r2SCAN gives double perovskite Ba2InO6Ta a calculated smallest direct gap of 4.803 eV.
SCAN gives B2 PdBe in Pm-3m a density of states within about 0.2 eV of the Fermi level of 0.386 states/eV per atom and a mean Fermi velocity of 6.168 10⁵ m/s.
PBE predicts that fluorite-type H2La in No. 225 ((001) in-plane biaxial strain of -1.5%, no out-of-plane cell relaxation) has a calculated band gap of 0.00 eV. Measurements on unstrained H2La (Fm-3m) find a band gap of 0 eV (metallic, no gap).
PET-MAD-S 1.6 (machine-learned potential) gives α-AlLiO2 (under 4.5 GPa pressure) a mean lattice thermal conductivity at 300 K of 31.93 W/(m K), a lattice thermal conductivity across the c axis at 300 K of 41.08 W/(m K), a lattice thermal conductivity along the c axis at 300 K of 13.62 W/(m K) and a mean lattice thermal conductivity at 300 K with a single isotope of each element of 33.87 W/(m K). As measured, AlLiO2 (P41212) at ambient pressure has a thermal conductivity of 13.5 W/(m K) (300 K, experimental value quoted from Ortiz et al.).
BLYP predicts that Al2As3B in No. 156 has a volume of 21.7 Å³ per atom.
rSCAN predicts that B1 BrRb (under 4.5 GPa pressure) has a volume of 34.0 Å³ per atom. Experimentally, BrRb (Fm-3m) at ambient pressure has a volume of 40.65 Å³/atom (diffraction).
EAM (force field) gives AgAl2Cu in No. 123 (remark: doubtful: it relaxed to a cell whose proportions differ from the given one's by over 8%; without LO-TO splitting) a highest zone-center phonon frequency of 283 cm⁻¹.
optB88-vdW predicts that InPd2Sb in No. 187 has a formation energy of -0.34 eV per atom.
r2SCAN gives kotulskite (PdTe) in P63/mmc (at 3 GPa) a density of states within about 0.2 eV of the Fermi level of 0.458 states/eV per atom, a mean Fermi velocity of 6.040 10⁵ m/s, a Drude plasma energy (mean over directions) of 5.758 eV, a Drude plasma energy (in the basal plane) of 5.212 eV, a Drude plasma energy (along c) of 6.719 eV and a resistivity times mean free path, ρλ (mean over directions) of 10.09 10⁻¹⁶ Ω m².
RPBE predicts that TaRhCo2 in P4/mmm has a formation energy of -0.29 eV per atom.
PBEsol gives F6K2NaRh in No. 225 a volume of 14.6 Å³ per atom. In the lab, it shows a volume of 14.62 Å³/atom (diffraction).
PBEsol predicts that C2Sc in No. 191 (with the lattice vectors of ScB2) has a density of states within about 0.2 eV of the Fermi level of 0.516 states/eV per atom and a mean Fermi velocity of 5.771 10⁵ m/s.
PBEsol gives antifluorite Li2O (under 8 GPa pressure) a lowest optical phonon at the zone centre (negative if imaginary) of 521.0 cm⁻¹, a mean lattice thermal conductivity at 300 K of 37.55 W/(m K) and a mean lattice thermal conductivity at 300 K with a single isotope of each element of 39.54 W/(m K).
PBEsol gives AsLiMg in No. 216 a lattice constant a of 6.163 Å, a density of 3.013 g/cm³, a mean distance to the nearest neighbour of 2.669 Å, a shortest distance from As to its first shell of neighbours of 2.669 Å and a longest distance from As to its first shell of neighbours of 2.669 Å. Measurements on it find a = 6.176 Å (cubic MgAgAs type (C1b, half-Heusler), 300 K, neutron powder diffraction).
HSE06@PBE gives LiF in Fm-3m (+3% uniaxial strain along [001]) a calculated smallest direct gap of 11.22 eV. As measured, unstrained LiF (Fm-3m) has a band gap of 14.4 eV.
PBEsol predicts that RbTlO2 in R-3m has a volume of 16.7 Å³ per atom.